Simulation summary

Experimentally, GaN (F-43m) has a Knoop hardness of 1830 kgf/mm², or 17.95 GPa (zincblende). Experimentally, GaN (P63mc) has a longitudinal speed of sound of 7.799 km/s (single crystal, average of measured single-crystal elastic constants), a transverse speed of sound of 4.44 km/s (from the single-crystal elastic constants) and a Debye temperature of 600 K (298 K). When zinc-blende GaN is calculated with LDA, the H_V (empirical estimate) is 16.85 GPa, the longitudinal sound speed in the polycrystalline material is 7.465 km/s, the S-wave velocity of the polycrystalline material is 4.230 km/s and the elastic-constant Debye temperature T_D is 626.8 K.